DFT results

PBE predicts that CdCu3O4 (space group P3m1, trigonal) has a magnetic moment per atom of 0.2 μ_B/atom. Measurements on unstrained NiSi (Pnma) find a volume of 12.10 Å³/atom (diffraction). r²SCAN predicts that NiSi (nickel monosilicide) (space group Pmmn, orthorhombic) (under uniaxial strain of -1.5% in the [001] direction) has a volume per atom of 11 Å³ per atom. r²SCAN predicts that a two-dimensional crystal of NbZrS2Te2 (biaxially strained in plane by -2.4%) has a mean density of states in a window of roughly ±0.2 eV centred on EF of 0.562 states/eV per atom, a strain energy of 11.95 meV per atom and an average in-plane stress (tensile positive) of -2.023 N/m. PBE gives YGaAl2N4 (space group Pm, monoclinic) (remark: doubtful: it includes the strain energy of another functional's geometry) a ΔEf of -1.2 eV atom⁻¹. MACE-MPA-0 (machine-learned potential) predicts that ordered Sr0.5Ca0.5NbO3 (space group P4/mmm, tetragonal) has a G_Hill of 68.23 GPa, an aggregate Young's modulus Y (VRH) of 181.9 GPa, an elastic stiffness constant C11 of 353.9 GPa, an elastic stiffness constant C12 of 97.76 GPa, an elastic stiffness constant C13 of 93.85 GPa and an elastic stiffness constant C33 of 354.7 GPa. PBEsol gives HfZrMoN3 (space group P-3m1, trigonal) a density ρ of 10.28 g/cm^3, an avg. NN distance rNN of 2.204 Å, a unit-cell parameter a of 3.172 Å, a lattice constant c of 15.12 Å and a mean distance between the molybdenum site and the 6 closest atoms of 2.201 Å. MACE-MPA-0+D3(BJ) (machine-learned potential) predicts that Sn2GeSiO8 (space group R3m) has a ΔEf of -1.8 eV atom⁻¹. PBE predicts that ordered Hf0.5Ti0.5WSi2 (space group Pm, monoclinic) (remark: doubtful: it includes the strain energy of another functional's geometry) has a ΔEf of -0.4 eV atom⁻¹. r²SCAN gives ScAlP2 (space group P4/mmm, tetragonal) a mean density of states in a window of roughly ±0.2 eV centred on EF of 0.142 states/eV per atom. PET-OMAD-S (machine-learned potential) gives ordered Mg0.5Zn0.5SnO3 (space group Pm, monoclinic) (under uniaxial strain of +0.5% in the [010] direction) a strain energy of 0.076 meV per atom and a uniaxial normal stress (compression negative) of 0.394 GPa. LDA predicts that ZnSiN2 (space group P-6m2) has a mean density of states in a window of roughly ±0.2 eV centred on EF of 0.274 states/eV per atom and a mean magnitude of the group velocity on the Fermi surface of 5.085 10⁵ m/s. rev-vdW-DF2 predicts that InB7N8 (space group Amm2, orthorhombic) has a calculated bandgap of 0.3 eV.